Computed values

Task: estimate the PBE0 result for KSc(SO4)2 (P-3m1).
Answer: calculated least direct gap 7.01 eV, density 2.45 g/cm³ and energy above competing phases 10 meV/atom
As measured, KSc(SO4)2 (monoclinic, KFe(SO4)2 type, C2/m) has a density of 2.49 g/cm³ (directly measured density).

Task: estimate the HSE06 result for LiAsSe2 (P21/c).
Answer: calculated least direct gap 2.58 eV
Measurements on LiAsSe2 (Cc) find a band gap of 1.11 eV (powder).

Q: What does PBE give for GaSeCl (Pnnm)?
A: The calculated least direct gap is 2.58 eV.

Task: estimate the HSE06 result for RuP4 (P41212).
Answer: calculated least direct gap 1.63 eV
Experiment gives RuP4 (r, CdP4 type, P21/c) a band gap of 0.38 eV (powder, 300 to 500 K, thermal gap, twice the resistivity activation energy, resistivity vs temperature).

Task: estimate the HSE06 result for LiBeP (F-43m).
Answer: calculated least direct gap 3.56 eV, density 2.04 g/cm³ and energy above competing phases 86 meV/atom
Experiment gives LiBeP (anti-PbFCl type, P4/nmm) a density of 1.98 g/cm³.

Q: What does HSE06 give for TlAlCrF7 (Pc)?
A: The calculated least direct gap is 4.44 eV.

Task: estimate the HSE06 result for Cs4Li2In2Pb7 (C2).
Answer: calculated least direct gap 1.18 eV

Task: estimate the HSE06 result for Na3Lu2Nb3O12 (Ia-3d).
Answer: calculated least direct gap 6.09 eV, density 5.00 g/cm³ and energy above competing phases 33 meV/atom